Compound	Symmetry	System	Method	Result	lab value
Na3PO2S2	C2	-	r2SCAN+rVV10	density ρ 2.24 g cm⁻³; cohesive energy 4.04 eV/atom	-
orthorhombic CdAtIO6	P212121	-	r2SCAN+D4	calculated minimum direct band gap 3.51 eV	-
half-Heusler MgPtSn	-	-	DFT (r2SCAN)	phonon-limited resistivity at room temperature along the most conductive direction (r2SCAN) 7.14 uOhm cm; resistivity ratio of the least conductive to the most conductive direction at the r2SCAN level 1; r2SCAN electron-phonon resistivity at 77 K in the Ziman approximation 1.31 uOhm cm; temperature coefficient of the phonon-limited resistivity at room temperature in r2SCAN 0.35 % per K; Drude scattering time τ at room temperature 12.6 fs; r2SCAN plasma frequency 7.36 eV	-
orthorhombic LuAsO4 (lutetium orthoarsenate)	Cmcm	-	DFT (r2SCAN)	mean atomic volume 14.1 Å³ per atom	LuAsO4 (I41/amd): volume = 12.53 Å³/atom (diffraction)
tetragonal HgBeGeSe4	I-4	-	r2SCAN+rVV10	mean atomic volume 23.8 Å³ per atom	-
LiCuO2	P21/c	-	r2SCAN+rVV10	frequency of the softest optical mode at the Brillouin-zone center 148 cm-1; wavenumber of the highest vibrational mode at the Brillouin zone center with TO–LO splitting 698 cm-1	-
hexagonal YB3O6 (yttrium metaborate)	P63/m	-	DFT (r2SCAN)	static dielectric constant κ 4.8	-
trigonal Cs8Hf4SbF21	P3m1	-	DFT (r2SCAN)	E_f -3.45 eV/atom	-
Laves phase RbBi2	-	-	r2SCAN+rVV10	total magnetic moment per atom 0.00 μ_B/atom	-
cubic NiZnAl2	Fm-3m	-	DFT (r2SCAN)	density ρ 5.67 g cm⁻³; energy relative to competing phases 199 meV per atom; cohesive energy 3.53 eV/atom; DOS at E_F 0.32 per eV per atom	-
monoclinic KAcSiTe4	P21	-	r2SCAN+rVV10	mean atomic volume 36.8 Å³ per atom	-
hexagonal ScAl3C3	P63/mmc	start: HSE06	G0W0 from HSE06	smallest direct quasiparticle gap from G0W0 on top of HSE06 2.65 eV; excess of the smallest direct quasiparticle bandgap over the fundamental one in one-shot GW from HSE06 1.52 eV	-
tetragonal Ba2AuH4	I4/mmm	-	DFT (r2SCAN)	mean atomic volume 18.8 Å³ per atom	-
monoclinic SnPO3F (stannous monofluorophosphate)	Cc	-	DFT (r2SCAN)	r2SCAN electronic dielectric constant 2.72	-
KSbTe	Cmme	-	r2SCAN+rVV10	total magnetic moment per atom 0.00 μ_B/atom	-
orthorhombic Pd2PtAg	Cmmm	-	linear response in PBEsol	λ 0.25	-